Calculations on tungsten molybdenum sulfide (WMoS₄) (space group #8) with PBE+D3(BJ) yield a heat of formation of -0.99 eV per atom.
Calculations on BaCaTiNbO₆ (space group #47) with DFT (PBE) (remark: doubtful: it includes the strain energy of another functional's geometry) yield a heat of formation of -2.95 eV per atom.
With DFT (PBE), we obtain for the (100) face of cobalt nickel silicide (CoNi₃Si₄) (space group #11) (7.7 Å film) a surface formation energy of 1.85 J/m2.
Calculations on a sheet of 1T-HfSe2 (space group P-3m1) (4 layers) with HSE06@PBE yield an ionization energy of 5.87 eV.
With DFT (PBEsol), we obtain for neutral V_O in a sheet of H₂CdO₂ (35-atom cell) (remark: doubtful) a CBM depth below vacuum of 1.69 eV.
Calculations on yttrium scandium gallium nitride (YSc₄GaN₆) (space group #10) with DFT (PBEsol) yield a length of lattice vector a of 5.517 Å, a lattice parameter b of 3.184 Å and a lattice parameter c of 7.833 Å.
With DFT (PBEsol), we obtain for neutral Si_W (next to 2 Ge and 8 Si) in W₂Si₃Ge (space group #38) (36-atom cell) an electronic DOS in a window of about ±0.4 eV centered on the Fermi energy of 0.243 states/eV per atom.
With rSCAN, we obtain for the (110) face of Mg-Li-Bi compound MgLiBi (space group #216) (7.0 Å film) (remark: doubtful: it includes the strain energy of another functional's geometry) a surface formation energy of 0.38 J/m2.
Calculations on Ir substituting for Pt in FePtNi6 (space group P4/mmm) (1 in 4) with DFT-LDA yield an electronic DOS in a window of about ±0.4 eV centered on the Fermi energy of 1.343 states/eV per atom, a spin polarization near the Fermi level of -41.47 %, a total spin magnetic moment of the cell of 26.53 μ_B and a largest local spin magnetic moment μ_spin of 2.773 μ_B.
With DFT (PBEsol), we obtain for the (100) face of ruthenium oxide (RuO₂) (space group #136) (4.5 Å film) a WF of 5.42 eV. Measurements on RuO2 (tetragonal, P42/mnm) find a work function of 5.2 eV.
Calculations on the anosovite-type Ta₃N₅ (001) surface (10.2 Å film) with DFT-LDA yield a CBM depth below vacuum of 3.76 eV.
Calculations on yttrium scandium indium nitride (YSc₄InN₆) (space group #8) with DFT (PBEsol) yield a calculated widest DOS gap near the Fermi level EF of 0.636 eV and a calculated electronic gap between occupied and empty levels of 0.636 eV.
With DFT (r2SCAN), we obtain for Ti₂ZrCN₂ (space group #139) a volume per atom of 10.8 Å³/atom.
Calculations on a two-dimensional (2D) nanosheet of BiSb₃Te₆ (space group #6) (1 layer) with LAK yield a CBM depth below vacuum of 3.98 eV.
With DFT (PBEsol), we obtain for Li₆SbAs (space group #38) a ρ_calc of 2.795 g/cm3, an avg. NN distance rNN of 2.587 Å, a length of lattice vector a of 8.040 Å, a lattice parameter b of 13.54 Å, a lattice parameter c of 7.805 Å and an average distance between Sb and its 11 nearest neighbours of 2.830 Å.
Calculations on Hf₄Zr₂TiIrSi₈ (space group #6) with DFT (PBEsol) yield an electronic DOS in a window of about ±0.4 eV centered on the Fermi energy of 0.411 states/eV per atom and a ΔE_mix vs. Pm Hf₄Ti₃IrSi₈ and Pm Hf₄Zr₃IrSi₈ of 8.251 meV per atom.
With DFT (PBE), we obtain for SnSi₅Ge₅C (space group #6) an electronic DOS in a window of about ±0.4 eV centered on the Fermi energy of 0.120 states/eV per atom.
With PET-MAD-S 1.6+D3(BJ) (machine-learned potential), we obtain for ZnSiN₂ (space group #156) (remark: without LO-TO splitting) a highest Γ-point phonon frequency of 1031 cm⁻¹.
Calculations on a sheet of PbSnS2 with HSE06@PBE (remark: doubtful) yield a CBM depth below vacuum of 2.27 eV.
With DFT (PBE), we obtain for the (11-20) surface of InBNAs (space group R3m) (3.5 Å film) (remark: doubtful: it includes the strain energy of another functional's geometry) a surface formation energy of 0.57 J/m2.
With optB88-vdW, we obtain for the (100) surface of ScVSi2 (space group Pmn21) (7.2 Å film) a WF of 4.12 eV.
With rVV10, we obtain for the (100) surface of ThCo2Si2 (space group I4/mmm) (6.0 Å film) a net magnetization of 0.00 μ_B/atom.
With DFT (r2SCAN), we obtain for tungsten tin selenide (WSnSe₄) (space group #187) (remark: doubtful: the average over energy may be far from the value at the Fermi level itself, and can even change the other way) an electronic DOS in a window of about ±0.4 eV centered on the Fermi energy of 0.229 states/eV per atom.
Calculations on the (110) surface of HfZrZn (space group I4mm) (4.5 Å film) with DFT (PBEsol) yield a calculated Eg of 0.00 eV.
Calculations on cubic Ag₂O with PBE+D3(BJ) yield a calculated Eg of 0.00 eV. Measurements on Ag2O (Pn-3m) find a band gap of 1.2 eV (approximate value).
With DFT (r2SCAN), we obtain for Zr_Na in sodium copper arsenide (NaCuAs) (space group #194) (1 in 8) (remark: doubtful) an energy of substitution of -2.08 eV.
With DFT-LDA, we obtain for the (110) face of V-Mn compound VMn (space group #221) (11.9 Å film) (remark: doubtful) a WF of 5.03 eV.
With DFT (PBE), we obtain for Al_C in lithium carbide (LiC) (space group #71) (under -1.5% of biaxial strain in the (100) plane, 1 in 16) an energy of substitution of 3.41 eV.
Calculations on tantalum niobium vanadium carbide (Ta₃Nb₂VC₃) (space group #156) with DFT (PBEsol) yield a length of lattice vector a of 3.072 Å and a lattice parameter c of 14.55 Å.
Calculations on the (112̄0) face of cesium oxide (Cs₂O) (space group #166) (6.4 Å film) with hybrid DFT (HSE06) yield a calculated lowest direct bandgap of 1.434 eV. When bulk Cs2O (R-3m) is measured, the smallest direct gap is 2.2 eV (powder, 4.2 K, optical absorption).
Calculations on In_Ag in W-Ag compound W₄Ag (space group #139) (1 in 5) with PET-OMAD-S (machine-learned potential) yield an energy of substitution of -0.66 eV.
Calculations on the (101̄0) face of Mo-Al compound MoAl₅ (space group #182) (8.5 Å film) with DFT (PBE) yield a surface formation energy of 1.90 J/m2.